Simulation summary

When β-NaS (P63/mmc) (+3% biaxial strain in the (0001) plane) is calculated with GW (G₀W₀@PBE), the calculated minimum vertical band gap is 3.086 eV. We ran HSE on alpha-rhombohedral B (+1.5% axial strain along [11-20] at fixed cross-section) and found that its calculated minimum vertical band gap is 2.704 eV. When B (amorphous) is measured, the smallest direct gap is 2.08 eV (298 K, onset of direct absorption, tentative assignment, 0.37 um film, optical absorption). When Ti3GeO8 (P-4m2, No. 115) is calculated with HSE, the calculated minimum vertical band gap is 3.944 eV. When Li2ThGeSe4 (P2/m, No. 10) is calculated with TPSSh, the calculated minimum vertical band gap is 1.894 eV. When CsTl2InCl6 (R3) (on the lattice of CsK2InCl6) is calculated with HSE, the calculated minimum vertical band gap is 4.674 eV. When CS14 (R-3m, No. 166) (P = 4.5 GPa) is calculated with vdW-DF-cx, the calculated minimum vertical band gap is 1.913 eV. We ran MS2 on theta-Al2O3 (under uniaxial strain of +2.4% in the [100] direction) and found that its calculated minimum vertical band gap is 5.301 eV. Experiment gives unstrained Al2O3 (sapphire, R-3c) a band gap of 9.0 eV. When Sn2Ge3SeTe4 (R3m, No. 160) (-1.6% biaxial strain parallel to (11-20)) is calculated with HSE, the calculated minimum vertical band gap is 0.628 eV. When Al4As3Bi (P-43m) (on the lattice of Ga4As3Bi) is calculated with r²SCAN, the calculated minimum vertical band gap is 0.729 eV. We ran HSE on half-Heusler HfRhBi and found that its calculated minimum vertical band gap is 0.776 eV. When the barium palladium oxide BaPdO3 (P63mc, No. 186) is calculated with HSE, the calculated minimum vertical band gap is 3.659 eV. When ordered BaS0.5Se0.5 (R-3m, No. 166) (constrained to the Pb2SSe lattice) is calculated with HSE, the calculated minimum vertical band gap is 2.322 eV. We ran DD-r2SCANH on Ga3BP4 (R3m, No. 160) and found that its calculated minimum vertical band gap is 1.574 eV. When the copper cadmium aluminum telluride CuCdAlTe3 (Cm, No. 8) is calculated with HSE, the calculated minimum vertical band gap is 1.475 eV. When tetradymite-type Sb2SeTe2 (R-3m, No. 166) is calculated with evGW0@r2SCAN, the calculated minimum vertical band gap is 0.313 eV. When it is measured, the band gap is 0.34 eV (296 K, optical transmission). When K3ClBr2 (P-3m1, No. 164) is calculated with HSE, the calculated minimum vertical band gap is 5.617 eV. When the scandium yttrium gallium nitride Sc3Y2GaN6 (P-6m2, No. 187) is calculated with vdW-DF2, the calculated minimum vertical band gap is 1.341 eV. We ran HSE on the strontium lead tin telluride SrPb2SnTe4 (P2/m, No. 10) (constrained to the CaPb2SnTe4 lattice) and found that its calculated minimum vertical band gap is 0.898 eV. We ran PBEsol+D3 on Sb2S2Te (R-3m, No. 166) (-0.75% biaxial strain parallel to (0001)) and found that its calculated minimum vertical band gap is 0.457 eV. We ran DFT-LDA on the calcium telluride CaTe (P63/mmc, No. 194) (under uniaxial strain of +1% in the [1-100] direction) and found that its calculated minimum vertical band gap is 1.626 eV. When CsTiO6I (P312, No. 149) (-1% biaxial strain parallel to (0001)) is calculated with PBEsol0, the calculated minimum vertical band gap is 4.480 eV. We ran GGA-PBEsol on the copper thorium antimonide Cu2ThSb2 (P-3m1, No. 164) (constrained to the Na2ThSb2 lattice) and found that its calculated minimum vertical band gap is 0.544 eV. We ran DFT-LDA on the barium scandium oxide Ba3Sc4O9 (R-3m, No. 166) and found that its calculated minimum vertical band gap is 3.550 eV. When Y2Si2O7 (Fd-3m, No. 227) is calculated with r2SCAN0+SOC, the calculated minimum vertical band gap is 8.048 eV.